Calculated properties

With DD-r2SCANH, we obtain for Li₂InGaSe₄ (I4̄) (on the lattice of Li2InGaS4) a calculated energy gap of 3.8 eV.

Calculations on HgZn₄SSe₄ (R3m) (+1% biaxial strain in the (10-10) plane) with Stillinger-Weber (force field) yield a volume of 23 A^3/atom.

With PBEsol, we obtain for BaAl₂Se₄ (Cccm) a static dielectric constant of 9.

Calculations on NaRb₂TlI₆ (R3̄) with r2SCAN+rVV10 yield an E_form of -1.3 eV per atom.

Calculations on AuNCO (R-3) (at 4 GPa) with HSE06 yield a calculated minimum direct band gap of 2.893 eV.

With LDA, we obtain for HfRhPdCu (Pmmm) a near-Fermi-level density of states (DOS, window half-width ≈ 0.2 eV) of 0.218 states/eV per atom and a mean magnitude of the group velocity on the Fermi surface of 3.442 10⁵ m/s.

With PET-OMat-S (machine-learned potential), we obtain for Hf2Zr2Co4ZnCd (C2) a G_H of 36.81 GPa, a Young's modulus (Voigt–Reuss–Hill average) of 101.4 GPa, a highest Γ-point phonon frequency of the simulation cell of 247.7 cm⁻¹, a mixing enthalpy with respect to Imm2 HfZrCo₂Zn and Imm2 HfZrCo₂Cd of 0.972 meV/atom, a ν_H of 0.377 and a longitudinal acoustic velocity (polycrystalline average) of 4.394 km s⁻¹.

With MACE-MPA-0 (machine-learned potential), we obtain for NiRhAl₂ (I4̄m2) a min. optical phonon freq. at Γ (imag. as negative) of 133.6 cm⁻¹.

Calculations on TiN (Pm3̄m) with PBEsol (remark: without LO-TO splitting) yield a highest-frequency Γ mode without LO–TO splitting of 521 cm⁻¹.

Calculations on TiPdSi (F4̄3m) with PBEsol yield a volume of 16 A^3/atom.

When unstrained Ga2O3 (C2/m) is measured, the volume is 10.44 Å³/atom (273 K, diffraction). Calculations on α-Ga₂O₃ (+4.5% uniaxial strain along [1-100]) with r²SCAN yield a volume of 10 A^3/atom.

Calculations on TaWRu₄Rh₂ (C2/m) with PBEsol yield a min. optical phonon freq. at Γ (imag. as negative) of 75.26 cm⁻¹, a total EPC strength λ of 0.483 and an electronic mean free path at T = 300 K of 6.547 nm.

Calculations on Sn₂Ge₂S₂TeSe (Pm) with r2SCAN+rVV10 yield an electron band mass of 0.32 m_e.

Measurements on CaO (Fm-3m) find a highest zone-centre phonon of 295 cm⁻¹ (infrared dielectric response). Calculations on CaO (P6₃/mmc) with r2SCAN+D4 (remark: without LO-TO splitting) yield a highest-frequency Γ mode without LO–TO splitting of 539 cm⁻¹.

With LDA+U, we obtain for RuCoPbO6 (P312) (at 2 GPa) a near-Fermi-level density of states (DOS, window half-width ≈ 0.2 eV) of 0.523 states/eV per atom, a spin polarization near E_F of 9.46 % and a largest on-site spin moment of 0.432 μ_B.

Calculations on MgZn5O6 (P31m) with PET-OMAD-S (machine-learned potential) yield a speed of sound (shear waves, polycrystal) of 2.760 km s⁻¹ and a Debye temperature from elastic constants of 406.4 K.

Calculations on Sc₂GaAlN₄ (P3m1) with HSE06 yield a calculated energy gap of 3.9 eV.

When unstrained Y2InSbO7 (pyrochlore, Fd-3m) is measured, the optical gap is 2.62 eV. Calculations on Y₂InSbO₇ (Ama2) (on the lattice of Y2InBiO7) with HLE17 yield a calculated energy gap of 3.0 eV.

With PBEsol, we obtain for KInC₂O₆ (R3̄) (+1.6% biaxial strain in the (0001) plane) a calculated energy gap of 3.4 eV.

Calculations on LaPt₅Al₂ (I4/mmm) with optB88-vdW (remark: doubtful: it includes the strain energy of another functional's geometry) yield an E_form of -1.0 eV per atom.

Calculations on ordered MgSe₀.₅Te₀.₅ (I4̄2d) (+2.4% biaxial strain in the (001) plane, other dimensions held) with r²SCAN (remark: without LO-TO splitting) yield a highest-frequency Γ mode without LO–TO splitting of 286 cm⁻¹.

Calculations on ZrNbVN₃ (Cm) with r²SCAN yield a total EPC strength λ of 0.361 and an electronic mean free path at T = 300 K of 3.748 nm.

Calculations on Hg₂Sn₄Se₅Te (P3m1) with LDA yield an E_form of -0.3 eV per atom.

In experiments on unstrained WSe2 (P63/mmc), the smallest direct gap is 1.62 eV (spectroscopic ellipsometry). With GFN1-xTB (tight binding), we obtain for 2H-WSe₂ (+1.5% biaxial strain in the (0001) plane) a calculated minimum direct band gap of 1.757 eV.

With AM05, we obtain for Cs₂SeN₂ (R3̄m) a min. optical phonon freq. at Γ (imag. as negative) of 57.98 cm⁻¹.

Calculations on K₂PtSe₂ (Cmc2₁) with PBEsol yield a B_0 of 31 GPa.

Calculations on Hf2NiAg (Fm-3m) with PBEsol (remark: without LO-TO splitting) yield a highest-frequency Γ mode without LO–TO splitting of 146 cm⁻¹.

With r²SCAN, we obtain for ordered GaP₀.₇₅Sb₀.₂₅ (P4̄3m) a volume of 22 A^3/atom.

With PBEsol, we obtain for WMnAl (I4mm) a B_0 of 222 GPa.

With PBEsol, we obtain for CuIn₃P₂Se₂ (P4̄m2) an E_form of -0.3 eV per atom.

Calculations on ScRh₃B₂ (P6/mmm) with WC yield a near-Fermi-level density of states (DOS, window half-width ≈ 0.2 eV) of 0.461 states/eV per atom.

Calculations on Y₂ScAlN₄ (Pmmm) with PBEsol yield a B_0 of 187 GPa.